| crystal | symmetry | system | functional | remark | calculated VBM–CBM gap [eV] | experiment |
|---|---|---|---|---|---|---|
| RuNi | R-3m | - | HISS | - | 0.00 | - |
| silver lead telluride Ag₂PbTe₃ | Imm2 | - | HSE06 | - | 0.00 | - |
| strontium silver selenide SrAg₂Se₂ | I4/mmm | - | LDA | doubtful: the gap is so narrow that the bands may be crossed or inverted | 0.14 | - |
| calcium scandium oxide Ca₃Sc₄O₉ | R-3 | - | r²SCAN+rVV10 | - | 4.33 | - |
| VZrS₃Te | P3m1 | - | HSE03 | - | 0.00 | - |
| Ta4GaC2As | P-6m2 | on the lattice of Ta4SnC2As | HSE06 | - | 0.00 | - |
| Ti₃C₂N | Immm | - | vdW-DF-cx | - | 0.00 | - |
| ScSbO3 | R3m | on the lattice of InSbO3 | HSE06 | - | 4.77 | - |
| potassium gold phosphide KAuP₂ | Cm | - | TM | - | 0.43 | - |
| RbAlS2 | Ama2 | - | DD-PBE0 | - | 5.57 | - |
| Sc2H2FBr3 | P3m1 | - | HISS | - | 4.47 | - |
| TaNi5 | P-62m | - | HSE06 | - | 0.00 | - |
| KYSSe | R3m | - | LMBJ | - | 2.99 | - |
| CsCa₄P₂As | P4/mmm | - | HSE06 | - | 1.30 | - |
| A15 Nb₃Si | Pm-3n | +1% strain along the [110] axis, no transverse cell relaxation | WC | - | 0.00 | unstrained Nb3Si (Pm-3n): band gap = 0 eV (a metal, no gap) |
| ordered NbAs₀.₁₂₅P₀.₈₇₅ | Cmm2 | +1.6% (010) biaxial strain | MS0 | - | 0.00 | - |
| Mg4HgS2Se3 | R3m | +3.6% shear strain between [11-20] and [0001] | HSE06 | - | 1.69 | - |
| Ga4Al2N3P3 | C222 | - | HSE06 | - | 0.35 | - |
| La-Ni-Sn compound La₂NiSn₃ | Pmm2 | same cell size and shape as La₂NiGe₃ | HSE06 | - | 0.00 | - |
| Nb-Mo-Pt-Cu compound NbMo₅PtCu | Pmm2 | - | optB88-vdW | - | 0.00 | - |
| Bi2As2STe5 | R3m | on the lattice of Bi2Sb2STe5 | HISS | - | 0.75 | - |
| Sn2C3 | I-4m2 | - | TM | - | 0.00 | - |
| lithium silver bismuth chloride Li₂AgBiCl₆ | R3 | - | DD-RSH-CAM+SOC | - | 4.73 | - |
| Zn-Rh-Cu compound Zn₂RhCu | P4mm | - | optB88-vdW | - | 0.00 | - |